PBEsol predicts that NiEuSi₂ (001) (Cmcm) (4.0 Å film) (remark: not the ground state) has an E_vac − EF of 3.71 eV.
PBEsol gives Zn₆AgZr₂ (112̄0) (P6/mmm) (7.6 Å film) a mean density of states in a window of roughly ±0.2 eV centred on EF of 0.762 states/eV per atom.
PBEsol gives CuPSe (001) (Pnma) (10.7 Å film) a surface energy σ of 1.12 J/m2.
r²SCAN predicts that a neutral Hf-site vacancy in NiNbHfSi₂ (C2/m) (30-atom cell) has a mean density of states in a window of roughly ±0.4 eV centred on EF of 0.473 states/eV per atom.
PBEsol predicts that neutral antisite Cu on the Ti sublattice in AlCuFeTi (F4̄3m) (32-atom cell) has a mean density of states in a window of roughly ±0.4 eV centred on EF of 0.745 states/eV per atom, a spin polarization near EF of -2.64 %, a total spin moment ms of the cell of 1.021 μB and a highest spin magnetic moment among all atomic sites of 0.428 μB.
r2SCAN+D3(BJ) gives neutral H at an interstitial site in Y₈Si₃Te₃Se (R3̄m) (30-atom cell, from the pure elements) a formation enthalpy of -0.63 eV.
r²SCAN predicts that InCs₃Br₄ (I4/mmm) has a formation energy from the elements of -1.77 eV/atom.
r²SCAN gives PbSnGa₆Pt₄Ba₄ (P1) a mean Pb–neighbor distance (6 nearest neighbors) of 2.954 Å.
r²SCAN gives the (001) surface of TiNb2Ge6 (C222) (20.3 Å film) a mean nearest-neighbour distance of 2.640 Å, a slab thickness between the outermost nuclei of 18.30 Å and a smallest interatomic separation of 2.582 Å.
vdW-DF3-opt2 predicts that GaZnNi₄Hf₂ (112̄0) (P3̄m1) (10.1 Å film) (remark: doubtful: it includes the strain energy of another functional's geometry) has a surface energy σ of 2.14 J/m2.
HSE06+D3 gives an isolated sheet of SnTeS₄ (P2/m) (2 layers) a mean nearest-neighbour distance of 2.580 Å, a thickness d from the bottommost to the topmost atom of 9.121 Å and an average interlayer spacing of 6.116 Å.
PBEsol+DMFT gives PtCoIr₂ (110) (P4mm) (3.8 Å film) a largest paramagnetic-state d-shell local moment at long times of 1.186 μB, a max. instantaneous d moment of 1.762 μB and a quasiparticle mass enhancement of 2.190.
r²SCAN gives a neutral Li interstitial in NaAcTe2 (R-3m) (28-atom cell) (remark: doubtful) a total spin moment ms of the cell of 0.233 μB and a highest spin magnetic moment among all atomic sites of 0.018 μB.
TASK gives Sr₂SiS₄ (P2₁/m) a theoretical largest gap near EF of 4.381 eV and a theoretical highest occupied to lowest unoccupied eigenvalue gap of 4.381 eV. In the lab, it shows a band gap of 4.35 eV (monoclinic P21/m, powder, diffuse reflectance).
r²SCAN predicts that LaBSiO5 (P31) has an a-axis length of 6.846 Å and a lattice constant c of 6.801 Å. Experimentally, LaBSiO5 (P31) has a = 6.874, c = 6.717 Å.
HSE06 predicts that a substitutional Si impurity at the Sn site in 2H-tin disulfide (5.56% Si) has a theoretical largest gap near EF of 2.345 eV and a theoretical highest occupied to lowest unoccupied eigenvalue gap of 2.345 eV. Measurements on undoped SnS2 (CdI2 type, P-3m1) find a band gap of 2.21 eV (indirect, optical absorption).